Computed values

Task: estimate the LDA result for Ti5Al2C3 MAX phase ((0001)-plane biaxial strain: -1%).
Answer: density of states within about 0.2 eV of the Fermi energy 0.347 states/eV per atom

Q: What does PBE give for HfMoC in P31m?
A: The density of states within about 0.2 eV of the Fermi energy is 0.577 states/eV per atom.

Task: estimate the revPBE result for hexagonal Au2In in P63/mmc.
Answer: density of states within about 0.2 eV of the Fermi energy 0.294 states/eV per atom

Task: estimate the revTPSS result for trigonal TiMoAl in P3m1.
Answer: density of states within about 0.2 eV of the Fermi energy 0.747 states/eV per atom and mean magnitude of the group velocity on the Fermi surface 3.152 10⁵ m/s

Q: What does RPBE give for tetragonal Nb3Fe3Ga2C2 in P-4m2 (same cell size and shape as Cr3Fe3Ga2C2)?
A: The density of states within about 0.2 eV of the Fermi energy is 0.719 states/eV per atom, the spin polarization near EF is -0.12 % and the largest single-site spin moment (m_max) is 1.286 μB.

Task: estimate the r2SCAN result for orthorhombic NbTiSiGe in Pmmm.
Answer: density of states within about 0.2 eV of the Fermi energy 0.450 states/eV per atom

Task: estimate the rev-vdW-DF2 result for cubic AlCNi3 in Pm-3m (uniaxial [110] strain of +4.5%).
Answer: density of states within about 0.2 eV of the Fermi energy 0.428 states/eV per atom

Task: estimate the WC result for B2 ruthenium monoaluminide.
Answer: density of states within about 0.2 eV of the Fermi energy 0.768 states/eV per atom and mean magnitude of the group velocity on the Fermi surface 5.721 10⁵ m/s

Experiment gives NiO (Fm-3m) an ordered moment of 1.94 μB (for Ni, at 2 K, by neutron diffraction, on a powder).
Q: What does WC give for bunsenite (nickelous oxide) ((001) plane strained biaxially by +2.4%, remaining dimensions unchanged) (remark: not the ground state; doubtful)?
A: The density of states within about 0.2 eV of the Fermi energy is 0.550 states/eV per atom, the mean magnitude of the group velocity on the Fermi surface is 2.688 10⁵ m/s and the largest single-site spin moment (m_max) is 1.470 μB.

Task: estimate the PBE result for HfLu in P-6m2.
Answer: density of states within about 0.2 eV of the Fermi energy 1.264 states/eV per atom and mean magnitude of the group velocity on the Fermi surface 2.798 10⁵ m/s

Q: What does optB88-vdW give for monoclinic Ta6Mo in C2/m?
A: The density of states within about 0.2 eV of the Fermi energy is 1.096 states/eV per atom.

Q: What does WC give for tetragonal MnCoPt3Pd3 in P-4m2 (same cell size and shape as MnCoPt3Ni3)?
A: The density of states within about 0.2 eV of the Fermi energy is 1.161 states/eV per atom, the spin polarization near EF is -23.04 % and the largest single-site spin moment (m_max) is 3.571 μB.

Q: What does AM05 give for SnMoS4 in P3m1 (at 2 GPa)?
A: The density of states within about 0.2 eV of the Fermi energy is 0.211 states/eV per atom.

Q: What does PBEsol give for monoclinic WMoGe2Si2 in Cm ((010)-plane biaxial strain: -1.2%)?
A: The density of states within about 0.2 eV of the Fermi energy is 0.128 states/eV per atom, the energy relative to the unstrained structure is 6.066 meV per atom and the mean biaxial stress (tension positive) is -5.796 GPa.

Q: What does rSCAN give for orthorhombic HfTiN in Cmmm ((100)-plane biaxial strain: -3%)?
A: The density of states within about 0.2 eV of the Fermi energy is 0.399 states/eV per atom.

Task: estimate the PBE result for InGa3N2As2 in Pm (-0.5% uniaxial strain along [010]).
Answer: density of states within about 0.2 eV of the Fermi energy 0.125 states/eV per atom, energy relative to the unstrained structure 0.146 meV per atom and uniaxial normal stress (compression negative) -0.527 GPa

Q: What does r2SCAN give for hexagonal Pt2Si3 in P63/mmc?
A: The density of states within about 0.2 eV of the Fermi energy is 0.250 states/eV per atom.

Task: estimate the PBEsol result for tetragonal Fe2Co3Ga in P4/mmm ((100) plane strained biaxially by +3%, remaining dimensions unchanged).
Answer: density of states within about 0.2 eV of the Fermi energy 0.485 states/eV per atom, spin polarization near EF -24.73 %, largest single-site spin moment (m_max) 2.789 μB and mean biaxial stress (tension positive) 11.61 GPa

Task: estimate the LDA (VWN) result for hexagonal HfV in P-6m2 (at a pressure of 20 GPa).
Answer: density of states within about 0.2 eV of the Fermi energy 1.700 states/eV per atom, mean magnitude of the group velocity on the Fermi surface 2.344 10⁵ m/s and largest single-site spin moment (m_max) 0.000 μB

Task: estimate the PBEsol result for trigonal Mg3SiSe in P3m1.
Answer: density of states within about 0.2 eV of the Fermi energy 0.050 states/eV per atom

Task: estimate the r2SCAN result for HfTiB4 in P6/mmm (+3.6% uniaxial strain along [0001], other dimensions held).
Answer: density of states within about 0.2 eV of the Fermi energy 0.114 states/eV per atom, energy relative to the unstrained structure 15.78 meV per atom and uniaxial normal stress (compression negative) 15.11 GPa

Q: What does PBE give for trigonal VMoAs2 in P3m1?
A: The density of states within about 0.2 eV of the Fermi energy is 0.662 states/eV per atom.

Q: What does PBE give for trigonal RbAu3NI in P3m1 (remark: doubtful: it relaxed to a cell whose proportions differ from the given one's by over 8%)?
A: The density of states within about 0.2 eV of the Fermi energy is 0.062 states/eV per atom.

Q: What does PBEsol give for hexagonal Mg3Au in P63/mmc ((0001) plane strained biaxially by +1.6%, remaining dimensions unchanged)?
A: The density of states within about 0.2 eV of the Fermi energy is 0.316 states/eV per atom, the energy relative to the unstrained structure is 4.701 meV per atom and the mean biaxial stress (tension positive) is 2.427 GPa.

Q: What does PBEsol give for tetragonal Ti2Ru4AgAl3 in P4mm (remark: doubtful: the k-mesh, or the interpolation on it, may be too coarse)?
A: The density of states within about 0.2 eV of the Fermi energy is 0.469 states/eV per atom.

Task: estimate the PBEsol result for rhombohedral AuNiSeTe in R3m (at a pressure of 12 GPa) (remark: doubtful: the average over energy may be far from the value at the Fermi level itself, and can even change the other way).
Answer: density of states within about 0.2 eV of the Fermi energy 0.538 states/eV per atom

Task: estimate the PBEsol result for monoclinic GeC (germanium carbide) in Cm.
Answer: density of states within about 0.2 eV of the Fermi energy 0.153 states/eV per atom

Task: estimate the LDA result for orthorhombic WNbO4 in Cmmm (uniaxial [010] strain of -1.5%).
Answer: density of states within about 0.2 eV of the Fermi energy 0.479 states/eV per atom, energy relative to the unstrained structure 4.592 meV per atom and uniaxial normal stress (compression negative) -8.379 GPa

Q: What does LDA give for BiSb in Fm-3m (remark: doubtful)?
A: The density of states within about 0.2 eV of the Fermi energy is 0.208 states/eV per atom and the mean magnitude of the group velocity on the Fermi surface is 7.227 10⁵ m/s.

Task: estimate the PBEsol result for NbCrN2 in P4/mmm (+3% uniaxial strain along [100]).
Answer: density of states within about 0.2 eV of the Fermi energy 0.475 states/eV per atom, mean magnitude of the group velocity on the Fermi surface 5.699 10⁵ m/s, spin polarization near EF 6.61 %, largest single-site spin moment (m_max) 2.421 μB and uniaxial normal stress (compression negative) 11.28 GPa

Q: What does r2SCAN+rVV10 give for β-molybdenum monoboride in Cmcm?
A: The density of states within about 0.2 eV of the Fermi energy is 0.421 states/eV per atom and the mean magnitude of the group velocity on the Fermi surface is 6.136 10⁵ m/s.

Task: estimate the rSCAN result for rhombohedral GeHfCSn in R3m (at a pressure of 1 GPa).
Answer: density of states within about 0.2 eV of the Fermi energy 0.358 states/eV per atom and mean magnitude of the group velocity on the Fermi surface 7.700 10⁵ m/s